{"compound": "C4H4FN3O", "space_group": "P21/c", "system": "at 6 GPa", "method": "HSE06+D3", "volume [Å3/atom]": 7.7, "expt.": "C4H4FN3O (P21/c) at ambient pressure: volume = 9.46 Å³/atom (150 K, diffraction)"}
{"compound": "rhombohedral Ga₃AlNP₃", "space_group": "R3m, No. 160", "method": "PBEsol", "ΔEf [eV per atom]": -0.31}